Formula  Space group  Case  Functional  Remark  Result  measured
As16S17  P1  -  a fit to the RPA's screening (on r2SCAN's bands)  -  inverse range of the dielectric screening 1.20 Å⁻¹  -
(2 1 1) tetragonal Cd2SnSiP4 surface  I-4  -  r²SCAN  -  surface energy 0.81 J/m^2  -
(1 3 1) orthorhombic Bi2TeO6 surface  Cmce  -  r2SCAN+rVV10  about 1.8 eV less on a face of like energy; the crystal distorts in a learned potential  semilocal electron affinity χ = E_vac − E_C 4.72 eV; ionisation energy I at the semilocal level 6.98 eV  -
Mg4VO5  I4/m  -  r2SCAN+U  -  maximum atomic magnetic moment μ_max 2.20 μB; volume magnetization μ_0M 0.00 T; E(lowest non-FM order) − E(FM) -41 meV per magnetic atom  -
Bi2MgSnO6  R3  -  HSE06  -  theoretical min. direct gap 4.59 eV; theoretical fundamental gap including spin–orbit effects 3.97 eV; density 8.10 g cm⁻³; decomposition energy (negative if stable) 41 meV per atom  -
ZrTi5N4  C2/m  -  revTPSS  -  density 5.41 g cm⁻³; N(E_F) 0.50 per eV per atom  -
AgZn2GaS4  I-42m  -  an optimally tuned hybrid with spin-orbit coupling  -  theoretical E_gap 3.21 eV  -
ZnCoFe4O8  F-43m  -  r2SCAN+U  -  average volume per atom 10.8 Å^3/atom  -
monoclinic K2Ag4S3  C2/m  -  r2SCANh  -  total magnetic moment per atom 0.00 μ_B/atom  -
(3 1 2) cubic V6CrSi surface  Pm-3  -  r²SCAN  -  surface energy 2.86 J/m^2  -
Er2Pd5Au5  C2/m  (311) surface  RPBE  -  workfunction 4.29 eV  -
(10-110) rhombohedral Ti4MoC5 surface  R-3m  -  RPBE  -  ΔE_O (RPBE) 0.245 eV  -
orthorhombic Pb15TiO17  Pmm2  -  HSE06  -  theoretical E_gap 1.93 eV  -
hexagonal Ca2In  P6_3/mmc  -  r²SCAN  -  average volume per atom 31.7 Å^3/atom  Ca2In (Pnma): volume = 32.53 Å³/atom (diffraction)
(0 2 1) orthorhombic Dy3Co3Cu surface  Cmcm  -  r²SCAN  -  ΔE_H2O* (r2SCAN) -1.04 eV; ΔE_NH3* (r2SCAN) -0.98 eV; r2SCAN adsorption energy difference (H2O minus NH3) -0.054 eV  -
(1 1 4) tetragonal NdGaSb2 surface  I-42d  -  r2SCAN+rVV10  -  surface energy 0.86 J/m^2  -